Computed values

Tersoff (force field) gives GeSi5 (space group C2/m, no. 12) a volume per atom of 20 Å3/atom.
GW (G0W0@PBE) predicts that cubic zinc selenide (ε_[111] = -2%, uniaxial) has a theoretical smallest valence-to-conduction band gap at the same k-point of 2.301 eV. In experiments on unstrained ZnSe (zincblende, F-43m), the band gap is 2.7 eV (298 K).
MACE-MPA-0 (machine-learned potential) predicts that Ta3W2C5 (space group Immm) (+0.5% biaxial strain in the (001) plane) has a volume per atom of 11 Å3/atom.
PBEsol gives TiO2 (titanium dioxide) (space group Pnma, no. 62) a harmonic average of the effective mass of holes over crystal directions of 2.974 mₑ. Experiment gives TiO2 (anatase, I41/amd) a hole mass of 0.8 m_e (298 K).
PBE gives ZrHfBa2O6 (space group P4/mmm, no. 123) (remark: doubtful) a harmonic average of the effective mass of holes over crystal directions of 1.218 mₑ.
rev-vdW-DF2 gives HfReTe4 (space group P3m1, no. 156) a formation enthalpy of -0.2 eV atom⁻¹.
HSE06@PBE predicts that ordered Cd0.5Zn0.5Te (space group P3m1, no. 156) has a theoretical smallest valence-to-conduction band gap at the same k-point of 1.460 eV.
PBE predicts that wurtzite magnesium sulfide (space group P63mc, no. 186) has an elastic constant C33 of 79.83 GPa, an elastic constant C44 of 18.70 GPa, a VRH Poisson's ratio of 0.342, a polycrystalline longitudinal sound velocity of 6.319 km s⁻¹, a transverse elastic wave velocity in the polycrystal of 3.096 km s⁻¹ and a Debye characteristic temperature from elastic data of 363.7 K.
PET-MAD-S 1.6 (machine-learned potential) predicts that Li2CuN (space group P3m1) has a formation enthalpy of -0.2 eV atom⁻¹.
LDA gives Cs2AlGaS4 (space group C2) a theoretical bandgap energy of 2.9 eV.
WC predicts that Al3CoTaTi (space group Amm2, no. 38) ((010) in-plane biaxial strain of +2.25%, no out-of-plane cell relaxation) has a density of states within about 0.2 eV of the Fermi energy of 0.484 states/eV per atom.
PET-OMat-S (machine-learned potential) predicts that NiAs-type platinum monobismuthide has a volume per atom of 24 Å3/atom. In experiments on it, the volume is 22.13 Å³/atom (diffraction).